DFT results

crystal & symmetry & system & experimental value & theory & result \\
\hline
silicon carbide (SiC) & P$\bar{6}$m2 & - & SiC (24-layer polytype, R3m): volume 10.37 Å³/atom (diffraction) & GGA-PBEsol & volume 11 A^3/atom \\
YKS$_2$ & R$\bar{3}$m & +1.5% biaxial strain in the (0001) plane, other dimensions held & - & GGA-PBEsol & computed direct gap E$_g$,dir 2.949 eV \\